Computed values

ordered Hf0.5Zr0.5C (R-3m, rhombohedral), biaxially strained by +0.8% in the (11-20) plane by PET-OMAD-S (machine-learned potential) => V/N 12.6 Å^3/atom
Ba3MgNb2O9 (P-3m1), at 2.5 GPa by r2SCAN => V/N 13.5 Å^3/atom; vs lab value: Ba3MgNb2O9 (P-3m1) at ambient pressure: volume 13.64 Å³/atom (diffraction)
Pb5CdTe6 (C2/m, monoclinic), ε = +2% along [100], all other strain components zero by PET-MAD-S 1.6 (machine-learned potential) => strain energy 2.607 meV atom⁻¹, uniaxial stress (tension positive) 1.200 GPa
Cu5MnO4 (Aea2, orthorhombic) by r2SCAN => maximum local spin moment 4.350 Bohr magnetons